| Formula | Symmetry | Functional | V/N [Å3/atom] | measured |
|---|---|---|---|---|
| HgLi2SeI2 | #36 | r2SCAN+rVV10 | 30.7 | - |
| AlBeThH | #156 | DFT-r2SCAN | 15.8 | - |
| PbTl5CaH | #129 | DFT-r2SCAN | 27.0 | - |
| cubic Laves phase Mg2Th | - | DFT-r2SCAN | 26.1 | volume = 26.23 Å³/atom (diffraction) |
| GaRh3Y2 | #166 | DFT-r2SCAN | 17.7 | - |
| RhScH | #123 | DFT-r2SCAN | 12.0 | - |
| Al2ScLu | #225 | DFT-r2SCAN | 20.2 | - |
| NaLuHg2O4 | P2/m | DFT-r2SCAN | 15.7 | - |